Calculated properties

Within r2SCAN+rVV10, MnCs3Br5 (No. 193) is found to have a calculated Eg^dir of 2.02 eV.
Within HSEsol, K2LiScP2 (Ibam) is found to have an enthalpy of formation of -0.90 eV atom⁻¹.
Fe5AcAs3 (No. 11) was studied in DFT (r2SCAN), where its net magnetic moment μ equals 0.93 μB per atom.
Within DFT (r2SCAN), Fe4VScSi4 (No. 26) is found to have a largest site-resolved magnetic moment of 2.20 Bohr magnetons, a saturation magnetization of 0.00 T, an absolute DOS spin polarization at EF of 0.0 % and an energy change from FM to the most stable non-FM ordering of -57 meV per magnetic atom.
BeH2 (P3221) was studied in hybrid DFT (HSE06), where its mean atomic volume equals 7.7 Å³/atom. Measurements on BeH2 (Ibam) find a volume of 8.09 Å³/atom (diffraction).
CoMnAs (No. 62) was studied in DFT (r2SCAN), where its net magnetic moment μ equals 0.00 μB per atom.
Within DFT (r2SCAN), TiMo2AlC2 (P63/mmc) is found to have a calculated band gap Eg of 0.00 eV.
RuVF6 (P-1) (element: V) was studied in r2SCAN+U+V, where its mean Hubbard parameter U from r2SCAN linear-response calculations equals 5.77 eV and its average metal–ligand intersite Hubbard V from linear response (r2SCAN) equals 1.51 eV.